Computed values

As measured, InS (Pnnm) has a volume of 23.29 Å³/atom (diffraction). When orthorhombic InS (No. 58) is calculated with DFT-PBEsol, the average volume per atom is 23.1 Å³/atom.
We ran r²SCANh on ordered Cd0.75Hg0.25S0.5Se0.5 (No. 160) ((10-10) biaxial strain, ε = +1%) and found that its average volume per atom is 27.3 Å³/atom.
When MgCdS2 (R3m) (+0.75% biaxial strain in the (0001) plane) is calculated with CHGNet 0.3.0 (machine-learned potential), the average volume per atom is 24.9 Å³/atom.
We ran PET-OMat-S (machine-learned potential) on In4P2AsSb (P3m1) and found that its average volume per atom is 29.7 Å³/atom.
We ran DFT (LDA) on LaIn2BiTe4 (No. 10) and found that its average volume per atom is 33.1 Å³/atom.
We ran DFT-PBEsol on ordered ZnS0.75Se0.25 (No. 139) and found that its average volume per atom is 16.4 Å³/atom.
When Mg2Hg2TeSe3 (Fmm2) is calculated with DFT-HSE06, the average volume per atom is 29.4 Å³/atom.
We ran DFT (LDA) on Ge3SSe5 (No. 156) and found that its average volume per atom is 21.2 Å³/atom.